According to vdW-DF2, PZT 50/50 (space group P4/mmm, no. 123) has a calculated smallest direct gap of 1.725 eV.
According to HSEsol, In3GaP4 (space group Pm, no. 6) has a calculated smallest direct gap of 1.229 eV. Experimentally, In0.75Ga0.25P (P63mc) has a band gap of 1.6 eV (nanostructure, 10 K, photoluminescence assigned to band-to-band emission).
At the PBEsol level, Fe9PtSn2 (space group Cmmm, no. 65) (under uniaxial strain of +3.6% in the [100] direction, other dimensions fixed) (remark: doubtful) shows an energy relative to the unstrained structure of 12.97 meV per atom.
At the CHGNet 0.3.0 (machine-learned potential) level, Hf2TiVN4 (space group P4mm, no. 99) shows an atomic volume of 11 Å^3/atom.
According to CHGNet 0.3.0 (machine-learned potential), CoCdZn4O6 (space group R3, no. 146) has a stiffness matrix element C44 of 24.85 GPa, a VRH Poisson's ratio of 0.387, an aggregate compressional wave velocity V_P of 5.018 km/s, a polycrystalline transverse sound velocity of 2.153 km/s and a θ_D from elastic constants of 307.5 K.
According to PBEsol, Li3Cu5O4 (space group C2) (remark: doubtful) has a harmonic average of the effective mass of holes over crystal directions of 1.002 m_0.
At the MACE-MPA-0 (machine-learned potential) level, InGaAl2P4 (space group P3m1) (P3m1 order with 20% unlike pairs) shows a relative energy vs. the P3m1 ordering with 40% heteroatomic pairs of 4.167 meV per atom.
At the PBE+D3(BJ) level, AuInCl4 (space group C2/m) shows an atomic volume of 26 Å^3/atom.
According to PBEsol, GaAlP2 (space group P-4m2) (-1.2% biaxial strain in the (110) plane) has a strain along the (110) plane normal of 1.154 %.
At the SevenNet-0 (machine-learned potential) level, Ni3Sn4 (space group C2/m, no. 12) ((001)-plane biaxial strain: +0.5%) shows an energy relative to the unstrained structure of 0.260 meV per atom and a mean biaxial stress (tension positive) of 0.460 GPa.
According to LDA, Hf2S2SeTe (space group P3m1, no. 156) has an E_form of -1.2 eV atom⁻¹.
At the PBEsol level, Si5C3Ge2 (space group Cm, no. 8) (uniaxially strained by +3.6% along [001]) (remark: doubtful) shows an energy relative to the unstrained structure of 8.331 meV per atom.